First-principles data

Compound	Symmetry	System	measured	Method	Atomic volume [Å³/atom]
CeNF	R-3m, No. 166	-	-	PBEsol	14.1
CsNa2SbSe4	I-42m, No. 121	+0.8% axial strain in the [100] direction	-	MACE-MPA-0 (machine-learned potential)	35.6
MgSrCaFeO6	F-43m	-	-	OFR2	12.5
BaSrLa2N2O2	R3m, No. 160	R3m chemical order, 30% hetero-pairs	-	HSE06	19.2
C16H6Cl2N4	P21/c, No. 14	-	volume = 11.69 Å³/atom (296 K, diffraction)	rVV10	11.1
La2PtLi	Pmc21, No. 26	-	-	PET-OMat-S (machine-learned potential)	26.6
MoPt3Se5Te3	P3m1, No. 156	-	-	r²SCAN+rVV10	23.1
CoPt5Zn4	P4/mmm, No. 123	-	-	MACE-MPA-0 (machine-learned potential)	14.3
BaPtO3	P63/mmc, No. 194	-	-	HSE06	15.3
NaAc2FeSe6	Fm-3m, No. 225	-	-	r²SCAN	25.1
SrHOBr	P63mc, No. 186	-	-	PBEsol	19.6
PbGe3	R3m	-	-	r²SCAN	27.2
ordered Cd0.25Hg0.75S	R3m, No. 160	+0.8% axial strain in the [1-100] direction	-	PBEsol+D3(BJ)	24.8
KSnAs	P63mc, No. 186	-1% biaxial strain parallel to (10-10)	unstrained KSnAs (P63mc): volume = 31.21 Å³/atom (diffraction)	LDA	29.0
VCoNi2Si8	R-3m	at 6 GPa	-	r²SCAN	12.9
Ti3AsO2	P-3m1	-	-	HISS	11.6